Calculated properties

crystal; symmetry; system; method; remark; result; experiment
CHf2N; P4/mmm; -; rev-vdW-DF2; -; "density of states N(E) averaged over approximately EF ± 0.2 eV 0.222 states/eV per atom; Fermi-surface average of vF 8.934 10⁵ m/s"; -
AgCrS2; R3m; under biaxial strain of -1% in the (0001) plane; PBEsol; -; lattice strain perpendicular to the (0001) planes 0.800 %; -
Ge3Si7Sn4; R3m; -; PBEsol; -; calculated electronic band gap 0.0 eV; -
O6RuSr2Ti; P4/mbm; under biaxial strain of -2% in the (001) plane; PBE; -; "lattice parameter a 5.439 Å; lattice parameter c 8.101 Å; density ρ 5.822 g cm⁻³; average distance from each atom to its closest neighbor 2.085 Å; shortest Ru nearest-neighbour distance 1.961 Å; longest center-to-vertex distance in the Ru coordination polyhedron 2.055 Å"; -
GeS; -; free-standing 2D crystal, using the GeSe cell parameters; PBE0@PBE; -; IP 6.1 eV; -
AgF6Na2Pd; Fm-3m; -; rev-vdW-DF2; -; density of states N(E) averaged over approximately EF ± 0.2 eV 0.365 states/eV per atom; -
AlAs2Ga2N; Pm; -; PBE; -; bulk modulus B 80 GPa; -
TaNbO5; Cm; +2.25% shear strain between [100] and [010]; r2SCAN; -; calculated Eg^dir 3.289 eV; -
Ag2KPS4; I-42m; at 6 GPa; PBEsol; -; volume per atom 19 A^3/atom; Ag2KPS4 (I-42m) at ambient pressure: volume = 22.56 Å³/atom (diffraction)
CuAu-ordered AlAs2Ga; P-4m2; -; HSE06@PBE; -; calculated electronic band gap 1.8 eV; -
In2GaAlP4; P-4m2; +0.5% biaxial strain in the (001) plane; GW (G0W0@PBE); -; calculated electronic band gap 1.9 eV; unstrained Al0.25Ga0.25In0.5P (alloy, F-43m): band gap = 2.25 eV (disordered alloy, at direct-indirect crossover composition)
MoVAl; I4mm; -; PET-OMat-S (machine-learned potential); -; volume per atom 15 A^3/atom; -
AlN3Sc2; Immm; -; AM05; doubtful; CBM effective mass 0.30 m_0; -
AlNi2; P-3m1; uniaxial strain ∥ [11-20]: +3%; r2SCAN; -; mean strain normal to the load axis -1.176 %; -
rhodochrosite (MnCO3); R-3c; -1.5% biaxial strain in the (10-10) plane; PBEsol+U; -; largest local magnetic moment (spin contribution) 4.644 μB; unstrained MnCO3 (calcite, R-3c): ordered moment = 5 μB (for Mn)
InGa2AlP4; Pm; +1.5% biaxial strain in the (010) plane, other dimensions held; GFN1-xTB (tight binding); -; "elastic strain energy 5.208 meV per atom; avg. in-plane stress (+ = tension) 2.354 GPa"; -
TaNbC2; P-3m1; on the lattice of TaMoC2; r2SCAN; without LO-TO splitting; top zone-centre optical mode 637 1/cm; -
ClPZn2; P-4m2; using the Ni2PCl cell parameters; PBE; without LO-TO splitting; top zone-centre optical mode 461 1/cm; -
O3SSn2; R-3m; -; PBEsol; -; CBM effective mass 0.29 m_0; -
Fe2MnNi7Pd2; Pmm2; -; SevenNet-l3i5 (machine-learned potential); -; volume per atom 12 A^3/atom; -
Se3TeW2; P3m1; -; optB88-vdW; -; orientationally averaged effective hole mass (harmonic average) 1.029 m_0; -
AlAs2Ga2P; Cm; under biaxial strain of -2% in the (001) plane; PBE; -; CBM effective mass 0.36 m_0; -
TiSi2O6; C222; +2% biaxial strain in the (001) plane, other dimensions held; rigid-ion Morse (force field); -; "elastic strain energy 9.274 meV per atom; avg. in-plane stress (+ = tension) 4.634 GPa"; -
Co2PtSi6; P-3m1; -; SevenNet-0 (machine-learned potential); -; volume per atom 14 A^3/atom; -
AgBSn; P63/mmc; -; LDA; without LO-TO splitting; top zone-centre optical mode 593 1/cm; -
Li3Zn; Fm-3m; -; PBE+D4; -; volume per atom 16 A^3/atom; -
S3SeSn2; Cm; -; r²SCAN+D3(BJ); -; "shortest Se nearest-neighbour distance 2.685 Å; longest center-to-vertex distance in the Se coordination polyhedron 2.687 Å"; -
Pb4Se3S; Pm-3m; -; CHGNet 0.3.0 (machine-learned potential); -; lowest Γ-point phonon frequency excluding acoustic modes (imaginary reported as negative) -50.11 1/cm; -
HfSn3O8; Pmmm; -; r2SCAN; -; orientationally averaged effective hole mass (harmonic average) 0.962 m_0; -
3R-MoS2; -; -; HSE06@PBE; -; calculated Eg^dir 2.280 eV; -
TaNbW2; C2/m; C2/m order with 67% unlike pairs; PBE; -; "density ρ 15.70 g cm⁻³; average distance from each atom to its closest neighbor 2.799 Å; lattice parameter a 6.471 Å; unit-cell parameter b 9.141 Å; lattice parameter c 5.598 Å; lattice angle β of the conventional cell 125.0 deg"; -
BCZr2; P4/mmm; using the Zr2CN cell parameters; PBEsol; -; "average distance from each atom to its closest neighbor 2.306 Å; mean bond length between the B site and its 6 nearest neighbours 2.307 Å"; -